First-principles data

According to MACE-MPA-0 (machine-learned potential), ordered V3W0.5Mo0.5 [Amm2, No. 38] has a heat of formation of -0.06 eV atom⁻¹.

At the PBEsol level, copper zinc tin sulphide (Cu2ZnSnS4) [I-4, No. 82] shows an average volume per atom of 19.4 A^3/atom. In experiments on Cu2ZnSnS4 (I-4), the volume is 20.02 Å³/atom (293 K, diffraction).

At the MS2 level, Ba2ScAsO6 [Fm-3m, No. 225] (remark: doubtful) shows a direction-averaged hole mass mh (harmonic mean) of 1.282 m_0.

At the DD-r²SCANH level, Cs2BaCaZnSe4 [Cm, No. 8] (+2% biaxial strain in the (010) plane) shows a calculated direct band gap of 3.437 eV.